DFT results

DFT-PBEsol gives Na2Zr3Cl8 (R3m) a formation energy from the elements of -1.70 eV per atom.

PBE0@PBE gives orthorhombic SnSe (Pnma) (-0.8% isotropic strain within the (100) plane) a calculated smallest valence-to-conduction band gap at the same k-point of 1.644 eV. When unstrained SnSe (orthorhombic layered Pmcn, Pnma) is measured, the smallest direct gap is 1.05 eV (300 K, polarised white-light reflection/transmission).

DFT-PBEsol gives BAlN$_2$ (P3m1) a low-frequency dielectric constant of 10.3.

LAK gives Au2Cl3 (R-3c) an electronic density of states near the Fermi level (within about 0.2 eV) of 0.861 states/eV per atom.